Calculated properties

formula & space group & system & experiment & method & V/N [Å³ per atom] \\
\hline
hexagonal BiGeSe2I & P6_3mc & - & - & r²SCAN+D4 & 29.8 \\
orthorhombic NiGeS & Pca2_1 & - & - & r²SCAN & 14.8 \\
triclinic Ba2Ca3Si2N6 & P-1 & - & - & r²SCAN & 16.1 \\
cubic Ba2CaRuO6 & Fm-3m & - & - & r²SCAN & 14.5 \\
C14 TiCr2 & P63/mmc & no spin & TiCr2 (P63/mmc): volume 14.05 Å³/atom (diffraction) & r²SCAN & 13.2 \\
triclinic Lu15W8TcO48 & P1 & - & - & r²SCAN & 11.9 \\
trigonal Pd3BiSbTe2 & P3m1 & - & - & r²SCAN+rVV10 & 22.8 \\
rhombohedral CsSc15In14Hf6Se42 & R-3 & - & - & r²SCAN+rVV10 & 27.6 \\